DFT results

With PET-OMAD-S (machine-learned potential), we obtain for the (010) face of Sc2GaN3 [Immm] (film thickness 4.5 Å) a surface energy γ of 0.97 J m⁻². With PET-OMat-S (machine-learned potential), we obtain for ordered Hf0.75Zr0.25GeSi [C222] a G_VRH of 83.16 GPa, a Hill Young's modulus EH of 203.4 GPa, a highest Γ-point phonon frequency of the simulation cell of 321.8 1/cm and an E_mix (ref. ZrGeSi and HfGeSi, both F222) of -1.333 meV atom⁻¹. With HSE06@PBE, we obtain for the (0001) face of beta-Ge3N4 (film thickness 4.7 Å) a calculated energy gap of 1.25 eV. Calculations on the (110) surface of ZnTe [F-43m] (10.7 Å film) with LDA+U yield an electron affinity of 3.67 eV. Measurements on ZnTe (F-43m) find an electron affinity of 3.53 eV. Calculations on a (001) film of ScAg2 (about 14 Å thick) with PW91 yield a workfunction of 4.15 eV. Calculations on Cs3Bi2AsF18 [P-3] with PET-MAD-S 1.6 (machine-learned potential) yield a bulk modulus of 14 GPa. With PBE+D3, we obtain for the (11-20) face of Ga3AsSb2 [P3m1] (film thickness 8.5 Å) a VBM depth below vacuum of 4.61 eV. With PBEsol, we obtain for the (11-20) face of Cd2PCl [P3m1] (film thickness 4.3 Å) a surface energy γ of 0.19 J m⁻². Calculations on WZrS3Se [P3m1] with PBE yield an average DOS within approximately ±0.4 eV of the Fermi level of 0.214 states/eV per atom. With PBE, we obtain for the (100) face of OsS2 [Pnnm] (film thickness 4.5 Å) a workfunction of 4.97 eV. With HSE06@PBE, we obtain for the (11-20) face of ordered Mg0.5Zn0.5O [R3m] (film thickness 4.9 Å) a calculated energy gap of 3.68 eV. Measurements on Mg0.5Zn0.5O (alloy) find a band gap of 4.5 eV (film, metastable solid solution). With r2SCAN+D3(BJ), we obtain for a nanosheet of α-SnO (2 ML) a cleavage energy Ecl of 0.49 J m⁻². Calculations on the (11-20) face of CoSe [P6_3/mmc] (film thickness 3.5 Å) with r²SCAN (remark: doubtful: it includes the strain energy of another functional's geometry) yield a surface energy γ of 0.08 J m⁻². With PBEsol, we obtain for the (11-20) face of TaNbC [P3m1] (film thickness 6.2 Å) a workfunction of 3.56 eV. Calculations on N substituting for S (site 3 of 3) in WMoS3Te [P3m1] (1 in 12) with PBE+D3(BJ) yield a calculated HOMO-LUMO energy gap ΔEHL of 0.000 eV. With r²SCAN, we obtain for Ge substituting for As (site 2 of 7) in In6Ga2PAs7 [Pm] (1 in 14) a length of lattice vector a of 5.961 Å, a cell parameter along the b axis of 4.208 Å, a c lattice constant of 17.00 Å, an average distance from the dopant site to its 4 nearest neighbors of 2.603 Å and a change in cell volume per atom of 0.069 %. With PBE, we obtain for the (100) face of YB4 [P4/mbm] (film thickness 10.5 Å) a workfunction of 3.78 eV. Experiment gives YB4 (phase not stated) a work function of 3.45 eV (1890 K, effective work function, approximate, thermionic emission). Calculations on the (100) surface of NbMo [Cmmm] (12.8 Å film) with PBEsol yield a surface energy γ of 3.34 J m⁻². With PBE, we obtain for a neutral Cu interstitial in rock-salt RbI [Fm-3m] (32-atom cell) a total spin moment per cell of 0.993 Bohr magnetons and a largest single-site spin moment (m_max) of 0.236 Bohr magnetons. Calculations on cubic AlN [F-43m] with LDA (remark: doubtful: it includes the strain energy of another functional's geometry) yield a formation energy per atom of -1.71 eV per atom. Experiment gives AlN (wurtzite, P63mc) a formation enthalpy of -318.4 kJ/mol (300 K). Calculations on the (11-20) face of CuCrS2 [R3m] (film thickness 6.9 Å) with r²SCAN (remark: doubtful: it includes the strain energy of another functional's geometry) yield a surface energy γ of 0.77 J m⁻². With PET-MAD-S 1.6+D3(BJ) (machine-learned potential), we obtain for Bi4Sb2Te9 [C2/m] a V/N of 34.4 Å³ per atom. Calculations on the (010) face of GaAl2Bi3 [Imm2] (film thickness 20.2 Å) with r²SCAN yield an electron affinity of 4.13 eV. Calculations on a neutral vacant Zn site (Va(Zn)) in ZnSiO3 [C2/m] (30-atom host supercell) with PBEsol yield an average nearest-neighbor outward relaxation at the defect site of 0.118 Å and a largest displacement of a host atom of 0.252 Å. With AM05, we obtain for the (11-20) face of NaBiSSe [R3m] (film thickness 6.1 Å) an electron affinity of 3.72 eV. Calculations on an As substitutional on Si (As(Si)) (next to 5 Si, 1 Ta and 4 W) in TaW3Si8 [Fmmm] (sublattice concentration 1/16) with PBE yield a length of lattice vector a of 6.510 Å, a cell parameter along the b axis of 6.502 Å, a c lattice constant of 15.91 Å, an average distance from the dopant site to its 10 nearest neighbors of 2.683 Å and a change in cell volume per atom of 0.801 %. Calculations on the (001) face of C49-TiSi2 (film thickness 8.9 Å) with PBE (remark: doubtful) yield an average DOS within approximately ±0.2 eV of the Fermi level of 0.351 states/eV per atom. Calculations on RuNiGe2 [Pmn2_1] with r²SCAN yield a length of lattice vector a of 3.166 Å, a cell parameter along the b axis of 5.591 Å, a c lattice constant of 6.372 Å, a mass per unit volume of 8.981 g/cm³, a mean nearest-neighbour distance of 2.405 Å and a shortest nearest-neighbor distance of 2.393 Å. With PBE, we obtain for the (0001) surface of B6P [R-3m] (7.9 Å film) a surface energy γ of 2.81 J m⁻². Calculations on Zr substituting for Nb in A15 Nb3Sn [Pm-3n] (8.33% Zr) with PBEsol (remark: doubtful: the average over energy may be far from the value at the Fermi level itself, and can even change the other way) yield an average DOS within approximately ±0.4 eV of the Fermi level of 1.178 states/eV per atom. With PBEsol, we obtain for InGaN2 [P3m1] a calculated energy gap of 0.30 eV. Experiment gives In0.5Ga0.5N (alloy, wurtzite, P63mc) a band gap of 1.75 eV (film, 295 K, optical absorption). Calculations on MnBi2Se2Te2 [R-3m] with PBE+D3(BJ) yield a V/N of 27.9 Å³ per atom.